Computed values

* rock salt LaS, +2% biaxial strain in the (001) plane: PBE+D3(BJ) volume 26 Å³/atom; vs measured: unstrained LaS (Fm-3m): volume = 24.24 Å³/atom (diffraction)
* cubic Cs₂LiLaF₆ (space group Fm3̄m): PBE0@PBE calculated band gap 10.0 eV
* tetragonal BaFe₂HfO₆ (space group P4/mmm): HSE06 net moment 1.0 μB/atom
* PtRu2CoSi4 (space group Pm): LDA net moment 0.0 μB/atom
* alpha-Ga₂O₃ (space group R3̄c), -0.75% uniaxial strain along [1-100]: LDA (remark: doubtful) hole mass (harmonic mean over directions) 1.332 m_e
* 2H-Si₀.₅Ge₀.₅: PBEsol volume 21 Å³/atom
* LaScSb2O6 (space group R3m): PBE shear modulus (Hill average) 17.10 GPa, Young's modulus (Hill average) 47.07 GPa, Poisson's ratio (Hill average) 0.377, longitudinal speed of sound in a polycrystal 4.279 km/s, transverse speed of sound in a polycrystal 1.904 km/s
* orthorhombic NaCoCl₃ (space group Cmcm), +1.6% biaxial strain in the (001) plane: PBEsol longest distance from Na to its first shell of neighbours 3.065 Å
* trigonal ordered CdS₀.₅Se₀.₅ (space group P3m1), at 0.5 GPa: PBEsol lowest optical phonon at the zone centre (negative if imaginary) 36.65 cm⁻¹
* trigonal ordered ZnSe₀.₅Te₀.₅ (space group P3m1), +2% uniaxial strain along [0001]: PBE calculated band gap 0.4 eV; vs measured: unstrained ZnSe0.5Te0.5 (alloy, F-43m): band gap = 2.3 eV
* orthorhombic ordered Tl₃Si₀.₅Ge₀.₅F₇ (space group Cmmm), at 1.5 GPa: LAK hole mass (harmonic mean over directions) 1.174 m_e
* zinc blende MgSe: PBE energy of formation -1.3 eV/atom; vs measured: MgSe (NaCl type (B1), Fm-3m): formation enthalpy = -272 kJ/mol (298 K)